L10 FePt by DFT (PBEsol) => lattice parameter along the a axis 3.173 Å, unit-cell edge length c 2.696 Å, volumetric mass density 15.35 g/cc, average distance from each atom to its closest neighbor 2.617 Å, shortest Fe nearest-neighbour distance 2.617 Å, maximum distance from Fe to its first-shell neighbors 2.696 Å; vs experimental value: a = 2.724, c = 3.72 Å (X-ray diffraction); FePt (tetraferroplatinum, P4/mmm): density 15.07 g/cm³
δ′-Ti2N, (001)-plane biaxial strain: +3% by DFT (PBEsol) => lattice parameter along the a axis 4.229 Å, unit-cell edge length c 8.612 Å, volumetric mass density 4.732 g/cc, average distance from each atom to its closest neighbor 2.008 Å, shortest N nearest-neighbour distance 2.008 Å, maximum distance from N to its first-shell neighbors 2.120 Å; vs experimental value: unstrained Ti2N (P42/mnm): density 4.91 g/cm³ (X-ray density); unstrained Ti2N (δ', I41/amd): a = 4.144, c = 8.787 Å
CuSn3O4 (P4mm) by rev-vdW-DF2 => lattice parameter along the a axis 3.845 Å, unit-cell edge length c 9.064 Å, volumetric mass density 5.995 g/cc, average distance from each atom to its closest neighbor 2.136 Å, shortest Sn nearest-neighbour distance 2.240 Å, maximum distance from Sn to its first-shell neighbors 2.258 Å
WMoS2Te2 (P-6m2) by rev-vdW-DF2 => lattice parameter along the a axis 3.335 Å, unit-cell edge length c 13.31 Å, volumetric mass density 7.760 g/cc, average distance from each atom to its closest neighbor 2.579 Å
Sn2SSe (Amm2), at 2 GPa by rVV10 => lattice parameter along the a axis 4.213 Å, cell parameter along the b axis 4.191 Å, unit-cell edge length c 11.57 Å, volumetric mass density 5.666 g/cc, average distance from each atom to its closest neighbor 2.687 Å, shortest Sn nearest-neighbour distance 2.617 Å
tetragonal NbRuSr2O6 (P4/mmm), (110)-plane biaxial strain: +0.8% by DFT (PBE) => lattice parameter along the a axis 4.036 Å, unit-cell edge length c 8.037 Å, volumetric mass density 5.901 g/cc, average distance from each atom to its closest neighbor 2.143 Å, shortest Nb nearest-neighbour distance 1.968 Å, maximum distance from Nb to its first-shell neighbors 2.018 Å
hexagonal NiSe (P6_3/mmc) by DFT (r2SCAN) => lattice parameter along the a axis 3.652 Å, unit-cell edge length c 5.262 Å, volumetric mass density 7.522 g/cc, average distance from each atom to its closest neighbor 2.485 Å, shortest Ni nearest-neighbour distance 2.485 Å, maximum distance from Ni to its first-shell neighbors 2.631 Å; vs experimental value: a = 3.66 Å (β, hP4), density 7.2 g/cm³ (hexagonal, 298 K)
MnP-type NiSi, at a pressure of 4.5 GPa by DFT (PBEsol) => lattice parameter along the a axis 5.074 Å, cell parameter along the b axis 3.341 Å, unit-cell edge length c 5.441 Å, volumetric mass density 6.248 g/cc, average distance from each atom to its closest neighbor 2.253 Å, shortest Ni nearest-neighbour distance 2.253 Å; vs experimental value: NiSi (Pnma): a = 5.15, b = 3.35, c = 5.6 Å (powder, X-ray diffraction, on the paper's own axes); NiSi (orthorhombic, Pnma) at ambient pressure: density 5.92 g/cm³ (theoretical density)
YSc2InN4 (P2/m) by DFT (PBEsol) => lattice parameter along the a axis 5.623 Å, cell parameter along the b axis 3.275 Å, unit-cell edge length c 5.692 Å, volumetric mass density 5.890 g/cc, average distance from each atom to its closest neighbor 2.274 Å, ∠(a, c) of the conventional cell 109.9 deg
Co3NiSi8 (R-3m), -1% biaxial strain in the (10-10) plane by DFT (PBE) => lattice parameter along the a axis 3.811 Å, unit-cell edge length c 36.89 Å, volumetric mass density 4.990 g/cc, average distance from each atom to its closest neighbor 2.291 Å, shortest Co nearest-neighbour distance 2.266 Å, maximum distance from Co to its first-shell neighbors 2.336 Å
TiHf3C3N (R3m), +1% biaxial strain in the (0001) plane by DFT (PBE) => lattice parameter along the a axis 3.260 Å, unit-cell edge length c 31.23 Å, volumetric mass density 10.98 g/cc, average distance from each atom to its closest neighbor 2.260 Å, shortest Ti nearest-neighbour distance 2.229 Å, maximum distance from Ti to its first-shell neighbors 2.273 Å
orthorhombic PtOs5Cr9 (Cmm2) by DFT (PBE) => lattice parameter along the a axis 13.03 Å, cell parameter along the b axis 13.25 Å, unit-cell edge length c 4.571 Å
trigonal VWS4 (P-3m1), (0001)-plane biaxial strain: +2% by PBE+D3(BJ) => lattice parameter along the a axis 3.209 Å, unit-cell edge length c 23.52 Å, volumetric mass density 5.747 g/cc, average distance from each atom to its closest neighbor 2.388 Å, shortest S nearest-neighbour distance 2.357 Å, maximum distance from S to its first-shell neighbors 2.418 Å
TaPtSi (F-43m) by DFT (PBEsol) => lattice parameter along the a axis 5.951 Å, volumetric mass density 12.73 g/cc, average distance from each atom to its closest neighbor 2.577 Å
MgMnZnN3 (Cc), +1.2% biaxial strain in the (100) plane by DFT (PBE) => lattice parameter along the a axis 9.612 Å, cell parameter along the b axis 5.688 Å, unit-cell edge length c 5.243 Å, volumetric mass density 4.325 g/cc, average distance from each atom to its closest neighbor 1.869 Å, shortest Mg nearest-neighbour distance 2.086 Å
monoclinic Ge7Si5 (Cm), (001)-plane biaxial strain: -2.4% by DFT (PBEsol) => lattice parameter along the a axis 12.76 Å, cell parameter along the b axis 3.856 Å, unit-cell edge length c 11.28 Å, volumetric mass density 4.279 g/cc, average distance from each atom to its closest neighbor 2.361 Å, shortest Ge nearest-neighbour distance 2.367 Å
Zn6S5Se (P3m1) by DFT (PBEsol) => lattice parameter along the a axis 3.819 Å, unit-cell edge length c 18.75 Å, volumetric mass density 4.427 g/cc, average distance from each atom to its closest neighbor 2.328 Å
orthorhombic tridymite (SiO2) (C2221), +1% uniaxial strain along [001] by DFT (PBE) => lattice parameter along the a axis 5.068 Å, cell parameter along the b axis 8.874 Å, unit-cell edge length c 8.480 Å, volumetric mass density 2.092 g/cc, average distance from each atom to its closest neighbor 1.619 Å, shortest Si nearest-neighbour distance 1.615 Å; vs experimental value: SiO2 (C2221): a = 5.034, b = 8.755, c = 8.212 Å (diffraction, on the paper's own axes); unstrained SiO2 (α-tridymite, C2221): density 2.26 g/cm³ (natural mineral)
orthorhombic CrSb2 (Fdd2), (010)-plane biaxial strain: +3% by DFT (PBE) => lattice parameter along the a axis 12.41 Å, cell parameter along the b axis 13.63 Å, unit-cell edge length c 6.842 Å, volumetric mass density 6.784 g/cc, average distance from each atom to its closest neighbor 2.744 Å, shortest Sb nearest-neighbour distance 2.744 Å; vs experimental value: unstrained CrSb2 (loellingite, Pnnm): density 7.24 g/cm³
trigonal ordered Cd0.5Zn0.5S0.5Se0.5 (P3m1) by DFT (r2SCAN) => lattice parameter along the a axis 4.059 Å, unit-cell edge length c 13.47 Å, volumetric mass density 4.990 g/cc, average distance from each atom to its closest neighbor 2.454 Å
tetragonal Cu3Ir3V2 (P-4m2), at a pressure of 10 GPa by DFT (PBEsol) => lattice parameter along the a axis 3.634 Å, unit-cell edge length c 7.483 Å, volumetric mass density 14.61 g/cc, average distance from each atom to its closest neighbor 2.558 Å, shortest V nearest-neighbour distance 2.547 Å, maximum distance from V to its first-shell neighbors 2.670 Å
trigonal Sn2ZrS6 (P-3m1), at a pressure of 3 GPa by rev-vdW-DF2 => lattice parameter along the a axis 3.633 Å, unit-cell edge length c 16.64 Å, volumetric mass density 4.549 g/cc, average distance from each atom to its closest neighbor 2.565 Å, average Zr-site bond length (6 nearest neighbors) 2.555 Å
monoclinic RuZrSr2O6 (C2/m), uniaxial [100] strain of -0.75% by DFT (PBEsol) => lattice parameter along the a axis 9.696 Å, cell parameter along the b axis 5.652 Å, unit-cell edge length c 5.686 Å, volumetric mass density 6.033 g/cc, average distance from each atom to its closest neighbor 2.094 Å, shortest Ru nearest-neighbour distance 1.969 Å
rhombohedral ordered LiTa0.5Nb0.5O3 (R3), (0001)-plane biaxial strain: -0.8% by DFT (PBEsol) => lattice parameter along the a axis 5.086 Å, unit-cell edge length c 13.84 Å, volumetric mass density 6.165 g/cc, average distance from each atom to its closest neighbor 1.919 Å, shortest Li nearest-neighbour distance 2.011 Å, maximum distance from Li to its first-shell neighbors 2.257 Å